When cubic ordered Cs₀.₂₅Rb₀.₇₅Cl (Pm-3m) is calculated with GGA-PBEsol, the volume is 36.8 Å³ per atom.

We ran SevenNet-0 (machine-learned potential) on vacancy-ordered double perovskite Cs2SnCl6 (Fm-3m) (+0.5% biaxial strain in the (001) plane) and found that its volume is 34.9 Å³ per atom. In experiments on unstrained Cs2SnCl6 (Fm-3m), the volume is 30.97 Å³/atom (diffraction).

When AlB2-type yttrium diboride (12 GPa) is calculated with GGA-PBEsol, the volume is 11.1 Å³ per atom. Experimentally, YB2 (P6/mmm) at ambient pressure has a volume of 12.12 Å³/atom (diffraction).

We ran PET-OMAD-S (machine-learned potential) on tetragonal ScAlRh₂ (P4/mmm) and found that its volume is 14.5 Å³ per atom.

We ran PET-OMAD-S (machine-learned potential) on cubic Zn₃Au (Fm-3m) and found that its volume is 14.6 Å³ per atom. Experimentally, Zn3Au (Pm-3n) has a volume of 15.43 Å³/atom (diffraction).

We ran LDA on hexagonal KSnP (P6₃mc) and found that its volume is 27.5 Å³ per atom.

When cubic RbW (Pm-3m) is calculated with GGA-PBEsol, the volume is 23.5 Å³ per atom.

When orthorhombic BAl₂As₃ (Imm2) is calculated with PET-OMAD-S (machine-learned potential), the volume is 19.5 Å³ per atom.

We ran GGA-PBEsol on tetragonal B₃N₂As (I-4m2) and found that its volume is 8.1 Å³ per atom.

We ran GGA-PBEsol on rhombohedral ScAu (R-3m) and found that its volume is 18.9 Å³ per atom. Experiment gives ScAu (Pm-3m) a volume of 19.14 Å³/atom (diffraction).

We ran WC on trigonal SbAlP₂ (P3m1) and found that its volume is 25.2 Å³ per atom.

We ran GGA-PBEsol on orthorhombic triniobium aluminide (Nb₃Al) (Immm) and found that its volume is 17.2 Å³ per atom.

When rhombohedral NaInSe₂ (R-3m) (biaxially strained by +2.4% in the (0001) plane) is calculated with GGA-PBE, the volume is 26.1 Å³ per atom. When unstrained NaInSe2 (R-3m) is measured, the volume is 23.79 Å³/atom (diffraction).

When NaLi3Cl4 (Pm-3m) is calculated with r²SCAN, the volume is 18.1 Å³ per atom.

We ran GGA-PBEsol on LuRu2Si2 (I4/mmm) and found that its volume is 15.9 Å³ per atom. Experimentally, it has a volume of 16.11 Å³/atom (diffraction).

We ran rSCAN on wurtzite magnesium selenide (P6₃mc) and found that its volume is 26.3 Å³ per atom.